DFT results

Ag6Cs2Cl (P-3, #147), spin-unpolarized by vdW-DF3-opt2 -> formation energy -0.41 eV/atom
TlAs (R-3m, #166) by r2SCAN meta-GGA -> formation energy 0.03 eV/atom
TiAl3-type TlPd3 by r2SCAN meta-GGA -> formation energy -0.24 eV/atom
YNaS2 (R-3m, #166) by r²SCAN+rVV10 -> formation energy -2.16 eV/atom
Ge2ON2 (Pbcn) by r2SCAN meta-GGA -> formation energy -0.64 eV/atom
AuPdAc (P63/mmc, #194) by r2SCAN meta-GGA -> formation energy -0.89 eV/atom
PdTi4Sb (I422, #97) by r2SCAN meta-GGA -> formation energy -0.33 eV/atom
LiSrF3 (Pm-3m) by r2SCAN meta-GGA -> formation energy -3.77 eV/atom
ordered BaSe0.5S1.5 (P1, #1) by r²SCAN+rVV10 -> formation energy -1.67 eV/atom
LaAsTe (Pnma, #62) by r2SCAN meta-GGA -> formation energy -1.50 eV/atom
Cr2CoN3 (P3m1, #156) by r2SCAN meta-GGA -> formation energy -0.39 eV/atom
CaLiN (Pnma, #62) by optB86b-vdW -> formation energy -0.80 eV/atom; vs experiment: formation enthalpy -217 kJ/mol, or -0.749 eV/atom (powder, high-temperature oxide melt drop solution calorimetry)